Simulation summary

| Compound | Symmetry | System | Method | Remark | Result | expt. |
|---|---|---|---|---|---|---|
| AuCu3-type lanthanum tristannide | - | (111)-oriented surface, 13.7-Å-thick slab | PBEsol | - | calculated band gap 0.00 eV | bulk LaSn3 (Pm-3m): band gap 0 eV (a metal, no gap) |
| Na2TaSbO6 | P21/c, #14 | - | HSE06@PBE | - | calculated band gap 4.54 eV | - |
| C | R-3m | sheet, 5 layers | rVV10 | - | work function 4.34 eV | C (graphene monolayer, P63/mmc): work function 4.63 eV (monolayer, ultraviolet photoelectron spectroscopy) |
| alpha-elemental tin | - | (001)-oriented surface, H-passivated thin film, t = 10.0 Å | PBEsol | - | electron affinity 4.45 eV | - |
| LaYP2O8 | I-4m2, #119 | - | SevenNet-0 (machine-learned potential) | - | formation energy -3.05 eV per atom | - |
| Fe3W | Fm-3m, #225 | - | MACE-MPA-0 (machine-learned potential) | - | shear modulus (Hill average) 77.05 GPa; Young's modulus (Hill average) 206.2 GPa; highest zone-centre vibration of the computed cell 233.6 cm⁻¹; energy of mixing from W and Fe in the Im-3m structure 70.47 meV/atom; Poisson's ratio (Hill average) 0.338; longitudinal speed of sound in a polycrystal 5.182 km/s | - |
| SrZn2Sb2 | P-3m1, #164 | - | PET-OMat-S (machine-learned potential) | - | formation energy -0.47 eV per atom | - |
| Hf2ZrSe6 | P-31m | sheet, 2 layers | PBE+D3(BJ) | - | calculated band gap 0.35 eV | - |
| Cs4NF | C2/m, #12 | (010)-oriented surface, 4.5-Å-thick slab | PBE | - | surface energy 0.07 J/m² | - |
| 2H-molybdenum(IV) telluride | - | two-dimensional crystal, 2L | rSCAN | - | ionization energy 5.03 eV | MoTe2 (P63/mmc): ionisation energy 4.9 eV ((0001) face, photoemission) |
| clinoenstatite-type magnesium metagermanate | - | (001)-oriented surface, 5.1-Å-thick slab | PBEsol | - | mean distance to the nearest neighbour 1.818 Å; distance between the film's outermost nuclei 4.357 Å; shortest distance between two atoms 1.699 Å | - |
| ordered Cd0.5Zn0.5S | R3m, #160 | Cu atom occupying a Zn lattice site, substitution level 1/7 | revPBE | doubtful: the moment doesn't fit the electron count, so bands are partly filled on this k-mesh | net spin moment of the cell 0.851 μB; largest spin moment on one atom 0.261 μB | - |
| ordered NbAs0.5P0.5 | P1, #1 | Mo atom occupying a Nb lattice site (site 2 of 4), substitution level 1/12 | r2SCAN+rVV10 | doubtful: it includes the strain energy of another functional's geometry | substitution energy 0.99 eV | - |
| SrMgHfTiO6 | Pmm2, #25 | - | rVV10 | doubtful: it includes the strain energy of another functional's geometry | energy of mixing from Sr2HfTiO6 and Mg2HfTiO6 in the P4mm structure -6.600 meV/atom | - |
| Pb3Zr2TiO9 | P3m1, #156 | - | MACE-MPA-0+D3(BJ) (machine-learned potential) | - | volume 14.2 Å³ per atom | - |
| ordered Si2.5Ge1.5C | C2, #5 | P atom occupying a Ge lattice site (site 1 of 2), substitution level 1/9 | PBE | - | lattice constant a 11.29 Å; lattice constant b 5.136 Å; lattice constant c 7.975 Å; mean distance from the doped site to its 2 nearest neighbours 1.899 Å; change in volume per atom -1.506 % | - |
| Na2PtO3 | Fddd, #70 | Ga atom occupying a Pt lattice site, substitution level 1/4 | PBEsol0 | doubtful | net spin moment of the cell 1 μB | - |
| MgAl2N2 | R-3m, #166 | (11-20)-oriented surface, 9.1-Å-thick slab | PET-OMat-S (machine-learned potential) | - | surface energy 1.82 J/m² | - |
| ordered Zn0.5Cd0.5O | P4/mmm, #123 | (110)-oriented surface, 6.8-Å-thick slab | r2SCAN+D4 | - | ionization energy 4.68 eV | - |
| Si2CGe | P3m1, #156 | - | PBE | - | volume 16.1 Å³ per atom | - |
| ordered Cs1.5K4.5InAs3 | Pm, #6 | - | r2SCAN+D3(BJ)-ATM | doubtful: it includes the strain energy of another functional's geometry | formation energy -0.56 eV per atom | - |
| VSSe | P63mc | sheet, 2 layers | LDA | doubtful | work function 6.03 eV | - |
| SbVSe4 | P2/m, #10 | two-dimensional crystal, 2L | LDA | doubtful: the cells may differ in a second way, such as a distortion that only some of them made, so their differences needn't come from the stated change | density of states within about 0.2 eV of the Fermi level 0.388 states/eV per atom; largest spin moment on one atom 0.000 μB | - |
| palladium diselenide | Pa-3, #205 | (110)-oriented surface, 6.6-Å-thick slab | PBE | - | surface energy 0.49 J/m² | - |